DFT results

Within Tersoff (force field), wurtzite ZnO [P63mc] (+2% uniaxial strain along [11-20], other dimensions held) is found to have a minimum optical phonon frequency ω$_{min}$ at the Γ point (imaginary modes negative) of 136.8 1/cm.

Within PBEsol, Ru2SnSeS2 [Pc] (+3% uniaxial strain along [010]) is found to have an E$_{strain}$ of 11.54 meV/atom and a uniaxial stress (tension positive) of 7.067 GPa.

Within LDA, a 2D sheet of BiOI (bismuth oxyiodide) is found to have a VBM depth below vacuum of 6.43 eV.

ScGa$_{2}$AlO$_{6}$ [Cm] (at p = 2.5 GPa) was studied in PBE, where its calculated lowest direct bandgap equals 2.922 eV.

Within EAM (force field), CoPt2Cu2 [R3m] (-3% uniaxial strain along [11-20]) is found to have an E$_{strain}$ of 5.488 meV/atom and a uniaxial stress (tension positive) of -4.898 GPa.

Within revPBE+D3(BJ), SrBa$_{2}$F$_{6}$ [P-3m1] is found to have a calculated E$_{g}$ of 6.72 eV.

LiInOTe [Pmm2] (-2.25% biaxial strain in the (001) plane, other dimensions held) was studied in PBE, where its minimum optical phonon frequency ω$_{min}$ at the Γ point (imaginary modes negative) equals 57.99 1/cm.

Within PBE, a 2D sheet of PbO (lead(II) oxide) is found to have a VBM depth below vacuum of 4.59 eV.

WMoO$_{4}$ [Cmmm] (ε_[010] = -1.5%, uniaxial) was studied in PBE, where its minimum optical phonon frequency ω$_{min}$ at the Γ point (imaginary modes negative) equals 128.7 1/cm.

Within GW (G0W0@PBE), ScInAl$_{2}$N$_{4}$ [P3m1] is found to have a calculated lowest direct bandgap of 2.536 eV.

Experimentally, unstrained CoO (Fm-3m) has an ordered moment of 3.8 μB (for Co, bulk). Within LDA+U, CoO (cobalt(II) oxide) [I-4m2] (+2.4% shear, axes [110] and [001]) is found to have a largest atomic spin magnetic moment of 2.562 μ_B.

In experiments on InSb (F-43m), the volume is 34.12 Å³/atom (diffraction). Within PBEsol, B1 indium antimonide is found to have a volume of 27.5 Å³/atom.

Within PET-MAD-S 1.6 (machine-learned potential), ZrHfO$_{4}$ [P-4m2] (+1% biaxial strain parallel to (001)) is found to have a volume of 11.4 Å³/atom.

Experimentally, unstrained BaTiO3 (Pm-3m) has a band gap of 3.41 eV (thermal gap from high-temperature equilibrium conductivity (above 600 C), conductivity minimum vs PO2). cubic barium titanate [Pm-3m] (+2.4% biaxial strain parallel to (111)) was studied in HSE06, where its calculated lowest direct bandgap equals 2.937 eV.

Within MACE-MPA-0 (machine-learned potential), Cs$_{2}$PtH$_{6}$ [Fm-3m] is found to have a volume of 20.1 Å³/atom.

Zn$_{3}$HgTe$_{4}$ [Amm2] (Imm2 ordered phase) was studied in PBEsol, where its calculated E$_{g}$ equals 0.50 eV.

Ta$_{2}$Nb$_{2}$CN$_{3}$ [I4/mmm] was studied in PBEsol, where its volume equals 10.6 Å³/atom.

LiMn$_{3}$Fe$_{2}$O$_{8}$ [R3m] (at p = 3 GPa) was studied in RPBE, where its density of states N(E) averaged over approximately E$_{F}$ ± 0.4 eV equals 0.487 states/eV per atom, its spin polarization near the Fermi level equals -96.81 % and its largest atomic spin magnetic moment equals 3.357 μ_B.

Experimentally, AlCl3 (C2/m) has a formation enthalpy of -704.2 kJ/mol (298.15 K). Within PBE, AlCl3 (aluminum chloride) [R-3c, #167] is found to have a formation energy per atom of -1.39 eV per atom.

In$_{2}$GaAs$_{3}$ [P3m1] (ordered, space group P3m1, 33% unlike pairs) was studied in PBE, where its lattice parameter a equals 4.264 angstrom, its cell parameter along the c axis equals 21.12 angstrom, its calculated density equals 5.234 g/cm³ and its average nearest-neighbor distance equals 2.586 angstrom.

Within r²SCAN+D3(BJ), Ga6Al2TeSe7 [P3m1] (+1% biaxial strain in the (10-10) plane) is found to have an orientationally averaged effective hole mass (harmonic average) of 0.280 m_e, an E$_{strain}$ of 0.874 meV/atom and an average of the two in-plane principal stresses (tension taken as positive) of 0.665 GPa.

When unstrained PbTe (Fm-3m) is measured, the volume is 33.61 Å³/atom (298 K, diffraction). Within PBE, rock salt lead telluride (ε_[111] = +1.5%, uniaxial) is found to have a volume of 35.6 Å³/atom.

Within PBE, CdHgV$_{4}$O$_{8}$ [F-43m] (remark: not the ground state) is found to have a net magnetization of 0.57 Bohr magnetons per atom.

PbGe$_{5}$ [P2$_{1}$] (+2% biaxial strain parallel to (001)) was studied in PBE, where its calculated E$_{g}$ equals 0.00 eV.

Ga$_{2}$PI [P3m1] was studied in rev-vdW-DF2 (remark: doubtful), where its density of states N(E) averaged over approximately E$_{F}$ ± 0.4 eV equals 0.032 states/eV per atom.

Within PBEsol, FePtNi$_{6}$ [P4/mmm] (-3% biaxial strain parallel to (001)) is found to have a density of states N(E) averaged over approximately E$_{F}$ ± 0.2 eV of 1.254 states/eV per atom, a spin polarization near the Fermi level of -62.32 %, a largest atomic spin magnetic moment of 2.767 μ_B, an E$_{strain}$ of 21.14 meV/atom and an average of the two in-plane principal stresses (tension taken as positive) of -10.64 GPa.

Within PBEsol, YRe2SiC [Cmcm] (+1.5% uniaxial strain along [100], other dimensions held) is found to have an average nearest-neighbor distance of 2.198 angstrom, a shortest C–neighbor distance in the first coordination shell of 1.934 angstrom and a distance from carbon to the furthest atom in its first coordination sphere of 1.934 angstrom.

Sb$_{2}$Ga$_{2}$N$_{3}$As [Cm] was studied in PET-OMAD-S (machine-learned potential), where its bulk elastic modulus equals 35 GPa.

Within PBE, Re$_{2}$MoO$_{9}$ [P4/mmm] (+2.4% biaxial strain parallel to (001)) is found to have a lattice parameter a of 3.891 angstrom, a cell parameter along the c axis of 11.37 angstrom, a calculated density of 5.909 g/cm³, an average nearest-neighbor distance of 1.912 angstrom, a shortest Re–neighbor distance in the first coordination shell of 1.864 angstrom and a distance from rhenium to the furthest atom in its first coordination sphere of 1.945 angstrom.

Within SevenNet-0 (machine-learned potential), TiIr$_{3}$O$_{8}$ [Cmmm] (ε_[001] = -1%, uniaxial) is found to have an E$_{strain}$ of 0.621 meV/atom and a uniaxial stress (tension positive) of -1.799 GPa.

Within PBEsol, Mn2Ni4CdGa [R-3m] (on the lattice of Mn2Ni4InGa) is found to have an average nearest-neighbor distance of 2.454 angstrom and an average of the 14 shortest interatomic distances from the Cd site of 2.730 angstrom.

When CdTe (F-43m) is measured, the highest zone-centre phonon is 141 cm⁻¹ (Raman scattering). wurtzite cadmium telluride was studied in MACE-MPA-0+D3(BJ) (machine-learned potential) (remark: without LO-TO splitting), where its maximum zone-center phonon frequency (no LO-TO splitting) equals 142 1/cm.